Cs2SnGeCl6 (No. 225) by HSEsol => calculated least direct gap 1.10 eV, calculated band gap with spin-orbit coupling 0.83 eV, density 3.60 g/cm³, energy above competing phases 40 meV/atom
Zn2Sc2S5 (No. 12) by r2SCAN+rVV10 => calculated least direct gap 1.59 eV
Ir(NO2)3 (No. 148) by HSE06 => calculated least direct gap 3.30 eV
CsInO2 (No. 166) by HSE06 => calculated least direct gap 3.61 eV
Bi4O5S (Pcc2) by r2SCAN+rVV10 => calculated least direct gap 1.39 eV
CuH (No. 186) by HSE06 => calculated least direct gap 2.43 eV
AgAuF5 (No. 5) by HSE06 => calculated least direct gap 2.75 eV
CoInIrS4 (No. 122) by r2SCAN+rVV10 => calculated least direct gap 0.75 eV
PdTiO4 (No. 65) by HSEsol => calculated least direct gap 1.28 eV, calculated band gap with spin-orbit coupling 1.30 eV, density 5.97 g/cm³, energy above competing phases 56 meV/atom
LiSr3OsO6 (No. 167) by r2SCANh => calculated least direct gap 2.51 eV, density 6.19 g/cm³
La4CuTi2O11 (No. 123) by HSE06 => calculated least direct gap 3.06 eV, density 6.07 g/cm³, energy above competing phases 98 meV/atom
LaYIrO5 (No. 12) by HSE06 => calculated least direct gap 1.36 eV, density 7.38 g/cm³
Mo2Be6C5 (No. 166) by HSE06 => calculated least direct gap 0.42 eV
wolframite-type ScNbO4 (P2/c) by HSE06 => calculated least direct gap 5.17 eV, calculated band gap with spin-orbit coupling 5.13 eV; vs observed: optical gap = 4.8 eV (from a fit with excitons, not a Tauc plot, at room temperature, by diffuse reflectance, on a powder), band gap = 4.8 eV (monoclinic wolframite-type, powder, UV-vis diffuse reflectance)
Mg6Pb2Si (Immm) by r2SCAN => calculated least direct gap 0.31 eV
KCuMoO4(OH) (Pnma) by HSE06 => calculated least direct gap 4.04 eV
Cs6CdBr6Cl2 (Fm-3m) by HSE06 => calculated least direct gap 4.61 eV
AgTaS3 (P-1) by r2SCAN => calculated least direct gap 1.21 eV
ordered CdTe0.25Se0.75 (No. 160) by HSE06 => calculated least direct gap 0.91 eV, calculated band gap with spin-orbit coupling 0.62 eV
Sb2SiSe7 (No. 157) by r2SCAN+rVV10 => calculated least direct gap 0.75 eV
CsBi5Fe6O17 (C2) by HSE06 => calculated least direct gap 3.07 eV
Zr2P4O11F6 (No. 11) by HSE06 => calculated least direct gap 6.13 eV
Cd4Zn7CoMo12O48 (No. 5) by HSE06 => calculated least direct gap 4.35 eV, density 1.78 g/cm³, energy above competing phases 11 meV/atom
ordered MoTe0.5S3.5 (No. 1) by HSE06 => calculated least direct gap 1.82 eV, calculated band gap with spin-orbit coupling 1.74 eV